Calculated properties

According to DFT (r2SCAN), titanium indium nitride (TiInN2) (P4/mmm, no. 123) has an elastic constant C13 of 157.6 GPa, an elastic constant C33 of 294.7 GPa, an elastic constant C44 of 112.0 GPa, a Poisson's ratio (Hill average) of 0.281, a longitudinal speed of sound in a polycrystal of 7.285 km/s and a transverse speed of sound in a polycrystal of 4.023 km/s. According to DFT (LDA), δ′-NbN has an elastic constant C13 of 193.4 GPa, an elastic constant C33 of 688.9 GPa, an elastic constant C44 of 224.1 GPa, a Poisson's ratio (Hill average) of 0.245, a longitudinal speed of sound in a polycrystal of 8.703 km/s and a transverse speed of sound in a polycrystal of 5.055 km/s. As measured, NbN (hexagonal epsilon-NbN, P63/mmc) has a Poisson's ratio of 0.272 (ceramic, 300 K, ultrasonic interferometry), a longitudinal speed of sound of 8.77 km/s (ceramic, 300 K, ultrasonic interferometry) and a transverse speed of sound of 4.91 km/s (ceramic, 300 K, ultrasonic interferometry). At the DFT-PBEsol level, TaNbCN (P3m1, no. 156) shows an elastic constant C13 of 130.3 GPa, an elastic constant C33 of 829.1 GPa and an elastic constant C44 of 159.7 GPa. At the DFT-PBE level, ordered Hf0.5Zr0.5N (P4/mmm, no. 123) shows an elastic constant C13 of 107.3 GPa, an elastic constant C33 of 558.3 GPa, an elastic constant C44 of 118.9 GPa, a Poisson's ratio (Hill average) of 0.251, a longitudinal speed of sound in a polycrystal of 6.711 km/s and a transverse speed of sound in a polycrystal of 3.871 km/s.